NbKO3 in R-3 by r2SCANh => calculated E_gap 5.31 eV
SiP in P63/mmc by GW (G₀W₀@r2SCAN) => calculated E_gap 1.51 eV; vs measured: SiP (Cmc21): band gap 1.71 eV
ZnSc8Hf3Ti4N16 in R3m by r2SCAN => calculated E_gap 0.00 eV
Na2InBi in Fm-3m by HSE06 => calculated E_gap 0.00 eV
Re2W3Al4O21 in Pc by r2SCAN => calculated E_gap 0.00 eV
rhombohedral LaAlO3 in R-3c by an optimally tuned hybrid with spin-orbit coupling => calculated E_gap 6.09 eV; vs measured: band gap 5.6 eV (perovskite)
Ge3TeSe2 in P3m1 by HSE06+D3 => calculated E_gap 0.67 eV
HfO2 in Pnma by PBE0 => calculated E_gap 7.04 eV; vs measured: HfO2 (phase not stated): band gap 5.8 eV (approximate)
Bi2OS2 in P4/nmm by HSE06 => calculated E_gap 1.31 eV; vs measured: band gap 0.99 eV (tetragonal layered, CeOBiS2 type, powder, diffuse reflectance)
Mo2ZnK2O8 in P-4 by r2SCAN+rVV10 => calculated E_gap 4.17 eV
AlTcGe in P4/mmm by HSE06 => calculated E_gap 0.00 eV
CaFeN in P4/mmm by r2SCAN => calculated E_gap 0.00 eV
rhombohedral YOF in R-3m by HSE06 => calculated E_gap 6.64 eV; vs measured: band gap 7.2 eV (powder)
SrIn2AsP in Pnma by HSE06 => calculated E_gap 0.64 eV
Zr6Hf5PtS24 in P-31m by HSE06+D3 => calculated E_gap 1.50 eV
HgSrBaGe in Imma by HSE06 => calculated E_gap 0.00 eV